formula, space group, system, method, calculated G₀W₀ quasiparticle band gap [eV], measured
hydrazine bisborane, "Pc, #7", -, G0W0 from r2SCAN, 9.67, -
zircon-type hafnium orthosilicate, -, -, G0W0 from r2SCAN, 8.28, HfSiO4 (amorphous): band gap 6.0 eV
Zn2SiO4, I-42d, atoms: as cut, G0W0 from r2SCAN, 5.68, "Zn2SiO4 (willemite, R-3): band gap 5.4 eV"
tetragonal zircon BVO, -, -, G0W0 from r2SCAN, 4.08, -
SbSe2, C2/m, -, G0W0 from r2SCAN, 1.02, -
CdZn3Se4, "P-43m, #215", -, G0W0 from r2SCAN, 2.42, "CdZn3Se4 (alloy, F-43m): band gap 2.46 eV (film, 15 K, photoluminescence)"
wolframite indium tantalate, -, -, G0W0 from r2SCAN, 5.74, -
MgAl2Po4, "I-4, #82", -, G0W0 from r2SCAN, 2.16, -